First-principles data

1. Nb3S4 (P63/m): r2SCAN+rVV10 volume 19.3 Å³/atom
2. Ca8Mg8GeO4(AsO4)7F8 (C2): r2SCANh volume 12.1 Å³/atom
3. Ti3CSe (Cmcm): GGA-PBEsol volume 13.4 Å³/atom
4. Mn24Si8O32BrF15 (P1): r2SCAN+U volume 12.3 Å³/atom
5. Sc2Co (I4/mmm), no spin: r²SCAN volume 18.7 Å³/atom; vs experiment: Sc2Co (I4/mcm): volume = 19.04 Å³/atom (diffraction)
6. Ag16Mg7SbO32 (I-4): r²SCAN volume 11.5 Å³/atom
7. Lu17PdAl6O36 (P1): r²SCAN volume 12.3 Å³/atom
8. HgIn4P4S (R3m): r²SCAN volume 25.8 Å³/atom
9. Bi2O2Te (I4/mmm): r2SCAN+rVV10 volume 20.1 Å³/atom
10. K2ZnSe2 (Ibam): r2SCAN+rVV10 volume 28.7 Å³/atom
11. Hf6OsMo11O48 (Cm): r2SCAN+rVV10 volume 15.0 Å³/atom
12. In2SnSe (I-42d): r2SCAN+rVV10 volume 32.6 Å³/atom
13. Nb7Fe6 μ phase: r2SCAN+rVV10 volume 14.9 Å³/atom
14. K2Y4Cu4Se9 (C2/m): r²SCAN volume 23.9 Å³/atom
15. Ag16In8Al8PoSe31 (P1): HSEsol volume 25.8 Å³/atom
16. Lu12Y11AgO24(O2)12 (Cm): HSEsol volume 12.2 Å³/atom
17. Ni32B23P (Pm), no spin: r²SCAN volume 8.3 Å³/atom
18. lithium niobite (LiNbO2): r²SCAN volume 9.5 Å³/atom; vs experiment: volume = 9.66 Å³/atom (diffraction)
19. In18Mo2ReO36 (P-3): r²SCAN volume 12.3 Å³/atom
20. YCu (Pm-3m): r2SCAN+rVV10 volume 20.5 Å³/atom
21. YCu3Cr4O12 (Im-3): r2SCAN+rVV10 volume 9.4 Å³/atom
22. ZnNiGe2O6 (R3): HSE06 volume 9.7 Å³/atom
23. Na2CdSnS4 (Pmn21): HSE06 volume 27.2 Å³/atom
24. Sc4As3S (Cmmm): r2SCAN+rVV10 volume 19.6 Å³/atom